According to B3LYP, delta-H2Ti in Fm-3m, no. 225 has a lattice parameter a of 4.424 Å. Measurements on it find a = 4.43 Å (δ hydride, face-centered cubic, stoichiometry close to H2Ti).
According to optB86b-vdW, intermetallic GdIr2 in Fd-3m, no. 227 has a V/N of 18.0 Å^3/atom. Experiment gives it a volume of 17.93 Å³/atom (diffraction).
According to r²SCAN0, w-InN has a bulk elastic modulus of 155 GPa. As measured, it has a bulk modulus of 125 GPa (wurtzite, X-ray diffraction).
At the r²SCAN+rVV10 level, thallium lead iodide (TlPbI3) in Cmcm, no. 63 shows a lattice parameter a of 4.617 Å, a unit-cell parameter b of 14.915 Å and a lattice constant c of 11.796 Å. Measurements on TlPbI3 (Cmcm) find a = 4.622, b = 14.871, c = 11.814 Å (295 K, powder X-ray diffraction, on the paper's own axes).
At the vdW-DF3-opt2 level, rhombohedral Bi2Te3 in R-3m, no. 166 shows a longitudinal acoustic velocity (vL) of 2.70 km/s, a speed of sound (shear) of 1.58 km/s and a θD of 154 K. Experiment gives Bi2Te3 (R-3m) a longitudinal speed of sound of 2.8 km/s (polycrystal, 300 K, resonant ultrasound), a transverse speed of sound of 1.55 km/s (polycrystal, 300 K, resonant ultrasound) and a Debye temperature of 165 K (from elastic constants, ultrasound).
According to HSE06+D3, zincospiroffite (O8Te3Zn2) has an εs of 15.8. Measurements on it find a static permittivity of 16.2 (monoclinic, ceramic, microwave).
According to PBE0, rhombohedral BiI3 has a lattice parameter a of 7.745 Å and a lattice constant c of 22.991 Å. In experiments on BiI3 (R-3), a = 7.52, c = 20.7 Å.
According to PBE+D3, Cu in Fm-3m, no. 225 has a longitudinal acoustic velocity (vL) of 5.19 km/s, a speed of sound (shear) of 2.59 km/s and a θD of 378 K. Experimentally, Cu (Fm-3m) has a longitudinal speed of sound of 4.76 km/s (293 K, ultrasonic), a transverse speed of sound of 2270 m/s (298 K, rolled) and a Debye temperature of 343 K (calorimetric, low temperature).
According to PBE, delafossite CuInO2 has a highest vibrational frequency at Γ including longitudinal-transverse optical splitting of 665 1/cm.
According to PBE0, rhombohedral BiFeO3 (remark: in its own antiferromagnetic order) has a net magnetization of 0.00 μ_B/atom. Experiment gives BiFeO3 (perovskite) a saturation moment per atom of 0.01 μB (in a saturating field, 5 K, weak ferromagnetism of canted antiferromagnet, epitaxial film, SQUID magnetometry).
At the OFR2 level, zinc-blende ZnSe in F-43m shows a lattice parameter a of 5.630 Å. In the lab, it shows a = 5.667 Å (zinc blende, 300 K).
According to PBE0, ruthenium oxide (RuO2) in P4_2/mnm, no. 136 has a calculated bandgap of 1.46 eV. In experiments on it, the band gap is 0 eV (rutile, metallic, no gap).